First-principles data

Cs3Sb2Br9 (P-3m1) by HSE06 hybrid DFT -> theoretical energy gap 2.38 eV; vs experiment: optical gap 2.52 eV (powder, absorption edge)
Rh2NbAl (Fm-3m), (110) surface, slab: large by r2SCAN meta-GGA -> r²SCAN adsorption energy of O -1.63 eV, adsorption energy of CO calculated with the r²SCAN functional -1.99 eV, atomic oxygen adsorption energy minus CO adsorption energy from the r²SCAN meta-GGA 0.36 eV